NbMoAl6 in P-6m2, at 2.5 GPa; DFT (PBEsol); unit-cell edge length a 5.519 Å; c-axis lattice parameter 4.558 Å; crystallographic density Dx 4.844 g/cm³; average nearest-neighbor distance 2.746 Å; mean Al-site bond distance (CN = 12) 2.769 Å
Cr3AsF12 in Im-3m, no. 229; PBE+U; unit-cell edge length a 7.882 Å
Y2Ge2Te5 in P-3m1, no. 164, ordered, space group P-3m1, 29% unlike pairs; rVV10; unit-cell edge length a 4.365 Å; c-axis lattice parameter 17.56 Å; crystallographic density Dx 5.507 g/cm³; average nearest-neighbor distance 3.032 Å
Pt4GeV in P-6m2, no. 187, (0001) biaxial strain, ε = -2.4%; r2SCAN meta-GGA; unit-cell edge length a 4.249 Å; c-axis lattice parameter 5.687 Å; crystallographic density Dx 16.88 g/cm³; average nearest-neighbor distance 2.552 Å; shortest center-to-vertex distance in the V coordination polyhedron 2.453 Å; longest V bond length in the first coordination shell 2.843 Å
PbTi2SnO6 in P4/mmm, no. 123; DFT (PBEsol); unit-cell edge length a 3.910 Å; c-axis lattice parameter 7.819 Å; crystallographic density Dx 7.190 g/cm³; average nearest-neighbor distance 2.114 Å; shortest center-to-vertex distance in the Pb coordination polyhedron 2.765 Å; longest Pb bond length in the first coordination shell 2.777 Å
Ge3N2P2 in P21/m, no. 11; DFT (PBEsol); unit-cell edge length a 8.024 Å; lattice parameter b 3.592 Å; c-axis lattice parameter 8.983 Å; crystallographic density Dx 4.369 g/cm³; average nearest-neighbor distance 1.995 Å; β (conventional cell) 115.3 deg
NbWO4 in Cmmm, no. 65; DFT (PBEsol); unit-cell edge length a 6.983 Å; lattice parameter b 7.043 Å; c-axis lattice parameter 2.763 Å; crystallographic density Dx 8.326 g/cm³; average nearest-neighbor distance 1.992 Å
paraelectric PbBi2Nb2O9, external pressure of 4 GPa; PBE+D3(BJ); unit-cell edge length a 3.907 Å; c-axis lattice parameter 24.11 Å; crystallographic density Dx 8.620 g/cm³; average nearest-neighbor distance 2.101 Å; shortest center-to-vertex distance in the Pb coordination polyhedron 2.762 Å; longest Pb bond length in the first coordination shell 2.772 Å [observed: PbBi2Nb2O9 (I4/mmm) at ambient pressure: a = 3.887, c = 25.53 Å (diffraction)]
AuCuSnBi in P3m1, no. 156, (11-20) biaxial strain, ε = +1%; DFT (PBE); unit-cell edge length a 4.465 Å; c-axis lattice parameter 5.427 Å; crystallographic density Dx 10.54 g/cm³; average nearest-neighbor distance 2.748 Å; shortest center-to-vertex distance in the Cu coordination polyhedron 2.646 Å; longest Cu bond length in the first coordination shell 2.861 Å
In3GaAl2N6 in P3m1, +2.4% biaxial strain in the (11-20) plane; DFT (PBEsol); unit-cell edge length a 3.371 Å; c-axis lattice parameter 16.78 Å; crystallographic density Dx 5.669 g/cm³; average nearest-neighbor distance 1.998 Å; shortest center-to-vertex distance in the Ga coordination polyhedron 1.949 Å; longest Ga bond length in the first coordination shell 2.051 Å
GaAlSb2 in R3m, no. 160, uniaxial strain ∥ [11-20]: -4.5%; DFT (PBEsol); unit-cell edge length a 4.341 Å; c-axis lattice parameter 21.45 Å; crystallographic density Dx 4.996 g/cm³; average nearest-neighbor distance 2.626 Å; shortest center-to-vertex distance in the Al coordination polyhedron 2.630 Å; longest Al bond length in the first coordination shell 2.669 Å
LiF in Fm-3m; r2SCAN meta-GGA; unit-cell edge length a 3.979 Å; crystallographic density Dx 2.735 g/cm³; average nearest-neighbor distance 1.989 Å; shortest center-to-vertex distance in the Li coordination polyhedron 1.989 Å; longest Li bond length in the first coordination shell 1.989 Å [observed: a = 4.027 Å, density 2.6 g/cm³ (single crystal, 293 K)]
Ca2TiPtO6 in C2/m, no. 12, (010) biaxial strain, ε = -0.5%; DFT (PBEsol); unit-cell edge length a 9.836 Å; lattice parameter b 3.062 Å; c-axis lattice parameter 7.311 Å; crystallographic density Dx 6.322 g/cm³; average nearest-neighbor distance 2.042 Å; shortest center-to-vertex distance in the Ti coordination polyhedron 1.916 Å
BiRuFe2O6 in R3, no. 146; DFT (PBE); unit-cell edge length a 5.347 Å; c-axis lattice parameter 14.37 Å; crystallographic density Dx 7.251 g/cm³; average nearest-neighbor distance 1.997 Å; shortest center-to-vertex distance in the O coordination polyhedron 1.939 Å; longest O bond length in the first coordination shell 2.193 Å
LiAuF6 in R-3, -0.8% biaxial strain in the (0001) plane; DFT (PBEsol); unit-cell edge length a 5.030 Å; c-axis lattice parameter 13.72 Å; crystallographic density Dx 5.265 g/cm³; average nearest-neighbor distance 1.927 Å; shortest center-to-vertex distance in the F coordination polyhedron 1.911 Å; longest F bond length in the first coordination shell 2.041 Å [observed: unstrained LiAuF6 (R-3): a = 4.995, c = 13.704 Å]
ZnAl2SiO6 in P-3m1, no. 164, external pressure of 1.5 GPa; PBE+D3(BJ); unit-cell edge length a 2.906 Å; c-axis lattice parameter 13.78 Å; crystallographic density Dx 4.012 g/cm³; average nearest-neighbor distance 1.808 Å; shortest center-to-vertex distance in the Si coordination polyhedron 1.880 Å; longest Si bond length in the first coordination shell 1.880 Å